Q: What does PBE+D3(BJ) give for MoS3TeW (space group P3m1) (+1.6% biaxial strain parallel to (0001))?
A: The lattice constant a is 3.284 Å, the lattice constant c is 24.95 Å, the density is 7.175 g/cm³, the mean distance to the nearest neighbour is 2.473 Å, the shortest distance from S to its first shell of neighbours is 2.411 Å and the longest distance from S to its first shell of neighbours is 2.437 Å.

Q: What does DFT (PBEsol) give for BaIrO4Sr (space group I4mm)?
A: The lattice constant a is 3.945 Å, the lattice constant c is 12.89 Å, the density is 7.965 g/cm³, the mean distance to the nearest neighbour is 2.152 Å, the shortest distance from Ba to its first shell of neighbours is 2.505 Å and the longest distance from Ba to its first shell of neighbours is 2.838 Å.

Q: What does DFT (PBEsol) give for N2SiTi (space group R-3m) (P = 15 GPa)?
A: The lattice constant a is 2.722 Å, the lattice constant c is 15.15 Å, the density is 5.328 g/cm³, the mean distance to the nearest neighbour is 1.949 Å and the mean distance from the Si site to its 6 nearest neighbours is 1.874 Å.

Task: estimate the PBE+U result for Gd6GeZn23 (space group Fm-3m).
Answer: lattice constant a 12.94 Å

Q: What does DFT (PBEsol) give for ScRh6C2S2 (space group Pm) (+3% biaxial strain in the (100) plane)?
A: The lattice constant a is 6.377 Å, the lattice constant b is 3.340 Å, the lattice constant c is 7.305 Å, the density is 8.627 g/cm³, the mean distance to the nearest neighbour is 2.083 Å and the shortest distance from Sc to its first shell of neighbours is 2.421 Å.

Q: What does DFT (PBEsol) give for PtNi3 (space group Pmmm) (+2.4% uniaxial strain along [010])?
A: The lattice constant a is 2.580 Å, the lattice constant b is 3.603 Å, the lattice constant c is 5.064 Å, the density is 13.10 g/cm³, the mean distance to the nearest neighbour is 2.467 Å and the shortest distance from Ni to its first shell of neighbours is 2.408 Å.

In experiments on Nb (Im-3m), a = 3.29 Å (bcc, 298 K) and the density is 8.55 g/cm³ (annealed sheet).
Task: estimate the DFT (PBE) result for Nb (space group Im-3m).
Answer: lattice constant a 3.304 Å, density 8.558 g/cm³ and mean distance to the nearest neighbour 2.861 Å

Q: What does DFT (PBE) give for Mn2FeNi (space group P4/mmm)?
A: The lattice constant a is 2.880 Å, the lattice constant c is 11.44 Å, the density is 7.859 g/cm³ and the mean distance to the nearest neighbour is 2.477 Å.

Task: estimate the DFT (r2SCAN) result for FeO6Sr2Ta (space group P4/mmm).
Answer: lattice constant a 3.962 Å, lattice constant c 8.100 Å, density 6.636 g/cm³, mean distance to the nearest neighbour 2.108 Å, shortest distance from O to its first shell of neighbours 1.957 Å and longest distance from O to its first shell of neighbours 2.093 Å

As measured, Al2BeO4 (Pnma) has a = 9.415, b = 5.481, c = 4.428 Å (diffraction, on the paper's own axes) and a density of 3.7 g/cm³.
Q: What does DFT (PBE) give for chrysoberyl (Al2BeO4)?
A: The lattice constant a is 9.500 Å, the lattice constant b is 5.529 Å, the lattice constant c is 4.464 Å, the density is 3.597 g/cm³ and the mean distance to the nearest neighbour is 1.704 Å.

Task: estimate the rev-vdW-DF2 result for O5Pb2SnZn (space group P3m1) (-0.8% biaxial strain parallel to (0001)).
Answer: lattice constant a 3.324 Å, lattice constant c 14.95 Å, density 7.876 g/cm³, mean distance to the nearest neighbour 2.148 Å, shortest distance from Sn to its first shell of neighbours 2.125 Å and longest distance from Sn to its first shell of neighbours 2.184 Å

Task: estimate the DFT (PBE) result for C4GeSi4Sn (space group P3m1) (+0.8% biaxial strain parallel to (11-20)).
Answer: lattice constant a 3.323 Å, lattice constant c 14.30 Å, density 4.297 g/cm³, mean distance to the nearest neighbour 1.972 Å, shortest distance from Ge to its first shell of neighbours 2.317 Å and longest distance from Ge to its first shell of neighbours 2.442 Å